DFT results

We ran r2SCAN on a (010) slab of orthorhombic TiPdAu2 [Pmmn] and found that its WF is 4.78 eV. When tetragonal SrCu9Ge4 [I4/mcm] is calculated with r2SCAN, the cell volume per atom is 14.3 Å^3/atom. Experimentally, it has a volume of 14.55 Å³/atom (diffraction). When tetragonal LiInSnSe4 [I-4] is calculated with HSE06, the theoretical minimum direct energy gap is 2.30 eV and the theoretical band gap with SOC is 2.19 eV. When the (031) surface of Ho6CoTe2 [Amm2] is calculated with r2SCAN, the E_surf is 0.83 J/m^2. When sulvanite copper niobium sulfide [P-43m] is calculated with r²SCAN+rVV10, the Debye-averaged speed of sound is 2.87 km/s, the maximum speed of sound in any direction is 5.03 km/s, the minimum sound velocity over all directions is 2.25 km/s, the Zac (polycrystalline) is 19.1 MRayl and the minimum lattice thermal conductivity at room temperature (Cahill model) is 0.68 W/m·K. We ran r²SCAN+rVV10 on monoclinic CuCdGaS3 [Cm] and found that its cell volume per atom is 20.4 Å^3/atom. We ran the study of adsorption in HSE06+D4 (starting from r²SCAN+rVV10's structures) on a (001) slab of tetragonal AgMg2InTe4 [I-42m] (slab: large) (remark: at this coverage) and found that its adsorption energy of hydrogen from HSE06 with the D4 dispersion correction is 1.33 eV. When monoclinic Sr2SiTe2Se2 [P21/m] is calculated with DD-r²SCANH with spin-orbit coupling, the Eg^dir − Eg (DD-r2SCANH) is 0.27 eV. When tetragonal Al2GeTe [I-42d] is calculated with HSE06, the theoretical minimum direct energy gap is 1.61 eV and the theoretical band gap with SOC is 1.44 eV. We ran r²SCANh on CaMg23Zn8S32 [P-42m] and found that its mass per unit volume is 2.52 g/cm^3 and its energy relative to competing phases is 49 meV atom⁻¹. We ran r2SCAN on the (10-10) surface of Pt9Ga3B4 [P-62c] and found that its E_surf is 1.43 J/m^2. When monoclinic La2FeGaO6 [P21/c] is calculated with r²SCAN+U, the shear elastic modulus is 87 GPa and the Young's modulus of elasticity is 223 GPa. We ran r2SCAN on hexagonal Ca2IrO4 [P-62m] (remark: the magnetic order is undecided) and found that its magnetic moment is 0.05 μB/atom. When the Vac_Te^{×} defect in tetragonal AgCuInGaTe4 [I-4] is calculated with HSE06, the net magnetic moment of the vacancy supercell relative to the pristine supercell is 0.00 Bohr magnetons. We ran r²SCAN+U ΔSCF, scaled to measurement on BaSiF6 [F-43m] and found that its estimated lowest 4f→5d absorption energy of Ce³⁺ is 5.36 eV. We ran r2SCAN on orthorhombic La2AlS [Cmcm] and found that its mass per unit volume is 5.03 g/cm^3, its energy relative to competing phases is 63 meV atom⁻¹, its crystal binding energy relative to isolated atoms is 4.99 eV per atom and its electronic DOS g(EF) is 0.70 per eV per atom.